| Formula | Space group | Method | Computed widest gap near the Fermi level [eV] | Computed gap between filled and empty levels [eV] | experimental value |
|---|---|---|---|---|---|
| SrHfO3 | Pnma | HSEsol | 5.764 | 5.764 | SrHfO3 (Pnma): band gap 6.1 eV (film, spectroscopic ellipsometry) |
| Ge3O8Ti | Pmmm, No. 47 | HSE06 | 3.131 | 3.131 | - |